Calculated properties

formula & space group & system & method & remark & result & expt. \\
\hline
LiTi3S6 & P-3m1 & neutral Li-on-Ti antisite (site 2 of 2), 30-atom cell & GFN1-xTB (tight binding) & doubtful: it relaxed to a cell whose proportions differ from the given one's by over 8% & N(E) within ~0.4 eV of E$_{F}$ 0.970 states/eV per atom & - \\
CdZnSSe & Pmm2 & neutral Zn$_\text{Cd}$ defect, +0.75% biaxial strain in the (100) plane ({100} in the parent tetragonal cell), 32-atom supercell & revPBE+D3(BJ) & - & calculated max. energy gap near E$_{F}$ 1.057 eV; calculated energy of the lowest unoccupied state relative to the highest occupied state 1.057 eV & Cd0.5Zn0.5S0.5Se0.5 (wurtzite, P63mc): band gap = 2.45 eV (film, 300 K, optical transmission) \\
HfC & Immm & - & r²SCAN & - & N(E) within ~0.4 eV of E$_{F}$ 0.125 states/eV per atom & - \\
Al$_{8}$P$_{3}$As$_{2}$Sb$_{3}$ & P3m1 & neutral Sb$_\text{Al}$ defect (next to 1 As and 3 Sb), 48-atom simulation cell, with respect to the elemental phases & LDA & - & energy of formation 2.01 eV & - \\
Y2O3 & - & (100) film, about 11 Å thick, with S for the outermost O & r²SCAN & - & calculated bandgap 2.67 eV & - \\
NiCu$_{2}$ & C2/m & (110)-oriented surface, slab thickness = 9.9 Å & GGA-PBEsol & doubtful: it includes the strain energy of another functional's geometry & surface energy per unit area 2.17 J/m2 & - \\
GeSiO$_{4}$ & Cmmm & (010)-oriented surface, slab thickness = 12.3 Å & PBE0@PBE & - & electron affinity (EA) 4.54 eV & - \\
O'3-NaNiO$_{2}$ & - & (100)-oriented surface, slab thickness = 5.0 Å & LDA & - & VBM depth below vacuum 6.79 eV & - \\
TlAgAl$_{2}$F$_{8}$ & I4/mmm & - & r²SCAN & - & mean atomic volume 13.3 A^3/atom & - \\
Ga$_{4}$AsP$_{3}$ & P$\bar{4}$3m & - & GGA-PBE & - & ΔH$_{f}$ -0.40 eV atom⁻¹ & - \\
Si$_{5}$C & Imm2 & neutral V$_\text{Si}$ defect (next to 1 C), supercell size: 30 atoms & r²SCAN & - & N(E) within ~0.4 eV of E$_{F}$ 0.167 states/eV per atom & - \\
SnSi2Ge3 & P3m1 & (11-20) surface, 8.1 Å film, hydrogen-capped & GGA-PBEsol & - & electron affinity (EA) 3.42 eV & - \\
VWGe$_{2}$Si$_{2}$ & Cmmm & (010)-oriented surface, slab thickness = 4.0 Å & GGA-PBE & - & N(E) within ~0.2 eV of E$_{F}$ 1.248 states/eV per atom & - \\
Al$_{4}$GeO$_{8}$ & C2/m & neutral V$_\text{Al}$ defect (4-fold site), 26-atom simulation cell, with respect to the elemental phases & LDA & doubtful: it includes the strain energy of another functional's geometry & energy of formation 13.16 eV & - \\
1T-HfSe$_{2}$ & P$\bar{3}$m1 & free-standing 2D crystal, N = 2 layers & LDA & - & electron effective mass 0.32 m_0 & - \\
SrInAl$_{2}$As & P3m1 & P$_\text{As}$ defect, substitution level 1/6 & optB86b-vdW & doubtful: it includes the strain energy of another functional's geometry & substitution energy -0.04 eV & - \\
BaPtSi3 & I4mm & (100) surface, 8.8 Å film & GGA-PBEsol & - & ⟨d$_{NN}$⟩ 2.596 Å; geometric slab thickness excluding atomic radii 6.927 Å; smallest interatomic separation 2.354 Å & - \\
Ti2Zr3Al & R32 & neutral Ti-on-Zr antisite, 24-atom cell & GGA-PBEsol & - & mean radial shift ⟨Δr⟩ of the defect's first neighbours (negative if inward) -0.043 Å; maximum host-atom displacement 0.070 Å & - \\
CaPd$_{2}$Ge$_{2}$ & I4/mmm & Sn$_\text{Ge}$ defect, substitution level 1/10 & r²SCAN & - & N(E) within ~0.4 eV of E$_{F}$ 0.463 states/eV per atom & - \\
Ga8TeSe3S4 & - & sheet & GLLB-SC & - & electron effective mass 0.35 m_0 & - \\
In$_{2}$Al$_{3}$GaN$_{6}$ & Cm & - & GGA-PBE & - & theoretical density 5.164 g/cm³; ⟨d$_{NN}$⟩ 1.950 Å; unit-cell edge length a 12.16 Å; unit-cell edge length b 3.271 Å; lattice constant c 7.766 Å; conventional-cell β 104.9 degrees & - \\
cuprite (Cu$_{2}$O) & - & (111)-oriented surface, slab thickness = 4.9 Å & GGA-PBE & - & calculated bandgap 0.75 eV & bulk Cu2O (Pn-3m): band gap = 2.0 eV (bulk) \\
InLiO & Cmmm & neutral O vacancy, under -0.8% of biaxial strain in the (110) plane (on the ordered crystal's own axes), 24-atom cell, from the pure elements & WC & doubtful: it includes the strain energy of another functional's geometry & energy of formation 2.28 eV & - \\
Ga$_{5}$BAs$_{6}$ & P31m & - & MACE-MPA-0 (machine-learned potential) & - & enthalpy of mixing ΔH$_{mix}$ from the P63mc end members BAs and GaAs 84.58 meV per atom & - \\
MnCoPdNi & Pmm2 & (110)-oriented surface, slab thickness = 4.3 Å & AM05 & - & surface energy per unit area 2.16 J/m2 & - \\
Cu2InGaSe4 & I-4 & Cd substituting for Ga, 1 in 4 & GGA-PBE & - & substitution energy 0.45 eV & - \\
CdTe & - & slab model of the (10$\bar{1}$0) surface, roughly 12 Å in thickness, outermost Te sites occupied by Se & GGA-PBE & - & electron affinity (EA) 4.45 eV & - \\
TiNi$_{4}$As$_{2}$ & P4$_{2}$/mnm & - & LDA & - & N(E) within ~0.4 eV of E$_{F}$ 0.802 states/eV per atom & - \\
HfTiO$_{4}$ & C2/m & (100)-oriented surface, slab thickness = 10.0 Å & GGA-PBE & - & electron affinity (EA) 3.96 eV & - \\
Al2PAs & R3m & neutral Al-on-P antisite (site 2 of 2), 32-atom cell, from the pure elements & GGA-PBE & - & energy of formation 3.96 eV & - \\
Sn$_{3}$Ge$_{3}$N$_{8}$ & R$\bar{3}$m & neutral Ge$_\text{Sn}$ defect, supercell size: 28 atoms & PBEsol0 & - & calculated max. energy gap near E$_{F}$ 2.432 eV; calculated energy of the lowest unoccupied state relative to the highest occupied state 2.432 eV & - \\
IrCo$_{6}$ & R$\bar{3}$ & - & LDA & - & magnetization M 1.17 Bohr magnetons per atom & - \\